Computed values

Crystal; Symmetry; Case; Method; Remark; Result; experiment
Sr3V2O8; C2, No. 5; -; AM05; -; calculated band gap 3.65 eV; Sr3V2O8 (R-3m): band gap = 3.75 eV (powder, UV-vis diffuse reflectance)
Co2Ga2Se5; P-3m1, No. 164; keeping the Mn2Ga2Se5 lattice; HSE06 hybrid DFT; -; calculated band gap 0.00 eV; -
TiNi4Cu; F-43m, No. 216; at a pressure of 10 GPa; PBEsol+DMFT; -; "largest lasting moment of a d shell in the paramagnet 0.079 μB; largest instantaneous moment of a d shell 1.623 μB; mass enhancement of the quasiparticles 1.455"; -
Zr3PtNiCuAl3; P-6, No. 174; -; r2SCAN meta-GGA; -; "lattice constant a 6.679 Å; lattice constant c 3.888 Å; density 7.430 g/cm³; mean distance to the nearest neighbour 2.604 Å"; -
IrCu4Ag; P3m1, No. 156; uniaxially strained by +3% along [11-20]; r2SCAN meta-GGA; doubtful: the average over energy may be far from the value at the Fermi level itself, and can even change the other way; density of states within about 0.2 eV of the Fermi level 0.516 states/eV per atom; -
BaSn; Cmcm, No. 63; -; DFT (PBEsol); -; energy of formation -0.76 eV/atom; -
InBr; Pm-3m; -; r2SCAN meta-GGA; -; hole mass (harmonic mean over directions) 0.270 m_e; -
NaNCO; R3m; -; DFT (PBEsol); -; calculated smallest direct gap 4.563 eV; -